With r²SCAN, we obtain for Na3AgBr3I [Cm] (remark: without LO-TO splitting) a highest zone-center phonon frequency of 178 cm⁻¹.
With PBEsol, we obtain for Ni3Zn3Si [R-3m] (constrained to the Ni3Zn3Ga lattice) a largest spin moment on one atom of 0.000 μB.
With RPA@r2SCAN, we obtain for La2Rh3Ge [R-3m] a formation energy of -0.76 eV per atom.
Calculations on trigonal BaSi2 [P-3m1] (P = 2 GPa) with r2SCAN+D3(BJ) yield a density of states within about 0.2 eV of the Fermi level of 0.326 states/eV per atom.
Calculations on chalcopyrite ZnGeAs2 with PBEsol yield a lowest optical phonon at the zone centre (negative if imaginary) of 65.95 cm⁻¹.
With r²SCAN, we obtain for ScAsO3 [R3m] a mean electronic relative permittivity of 3.747, a long-wavelength refractive index (mean over directions) of 1.936 and a birefringence (extraordinary less ordinary index) of -0.127.
With LDA, we obtain for ZrGe [Cmcm] a volume of 17.9 Å³ per atom.
Calculations on Pb3SnO [Pm-3m] with HSE06 yield a formation energy of -0.21 eV per atom.
With PBEsol, we obtain for CaCoOS [Cmc21] ([010]–[100] shear strain: +1.5%) a net magnetic moment of 0.00 μB per atom.
With HSE06, we obtain for Fe2CoGe [P4/mmm] ((100) biaxial strain, ε = +1%) a density of states within about 0.2 eV of the Fermi level of 0.272 states/eV per atom, a spin polarisation near the Fermi level of -13.33 %, a largest spin moment on one atom of 3.227 μB, an energy relative to the unstrained cell of 1.416 meV/atom and a mean in-plane stress, positive in tension of 1.959 GPa.
Calculations on Rb2HfCl2I4 [C2/m] (+1% uniaxial strain along [100], other dimensions held) with r²SCAN yield a calculated band gap of 2.70 eV.
With r²SCAN, we obtain for Ba2TiPtO6 [Fm-3m] (remark: without LO-TO splitting) a highest zone-center phonon frequency of 746 cm⁻¹.
With HSE06, we obtain for AuAlS2 [P2/c] (uniaxially strained by +1.5% along [001]) a lattice constant a of 6.954 Å, a lattice constant b of 3.535 Å, a lattice constant c of 6.243 Å, a density of 6.295 g/cm³, a mean distance to the nearest neighbour of 2.345 Å and a shortest distance from S to its first shell of neighbours of 2.334 Å.
Calculations on CsRbPtH2 [R3m] with r²SCAN yield a volume of 30.4 Å³ per atom.
Calculations on KHgBiBr3Cl3 [P1] with PBEsol (remark: doubtful: it relaxed to a cell whose proportions differ from the given one's by over 8%) yield a transverse speed of sound in a polycrystal of 0.955 km/s and an elastic Debye temperature of 98.64 K.
With PET-OMAD-S (machine-learned potential), we obtain for Pt2Mo-type VNi2 [Immm] a volume of 11.0 Å³ per atom. Experiment gives it a volume of 11.57 Å³/atom (diffraction).
With SevenNet-l3i5 (machine-learned potential), we obtain for KSr2Nb3O10 [P4/mmm] a volume of 15.3 Å³ per atom.
With HSE06, we obtain for Mn2CoGa [F-43m] ((111) biaxial strain, ε = +2.4%) a net magnetic moment of 2.60 μB per atom. Experimentally, unstrained Mn2CoGa (F-43m) has a saturation moment per atom of 0.5125 μB (polycrystal, 5 K, SQUID VSM magnetisation).
Calculations on ordered Zr0.5Ti0.5S2 [P-3m1] ((0001) biaxial strain, ε = -2.25%) with r2SCAN+D3(BJ) yield a calculated band gap of 0.42 eV.
Calculations on zinc-blende MgSe [F-43m] (+1.2% biaxial strain in the (111) plane) with PBEsol yield a calculated smallest direct gap of 2.368 eV. In the lab, unstrained MgSe (zinc blende, F-43m) shows a band gap of 4.05 eV (300 K).
Calculations on BCl [P42/nmc] (P = 1.5 GPa) with rVV10 yield a calculated band gap of 2.69 eV.
Calculations on Mg3VRh4 [R-3m] with SCAN (remark: doubtful: it includes the strain energy of another functional's geometry) yield a formation energy of -0.62 eV per atom.
With HSE06, we obtain for chalcopyrite AuInTe2 a volume of 33.2 Å³ per atom.
Calculations on Ti2WAl5 [Pmm2] with rev-vdW-DF2 yield a density of states within about 0.2 eV of the Fermi level of 0.574 states/eV per atom.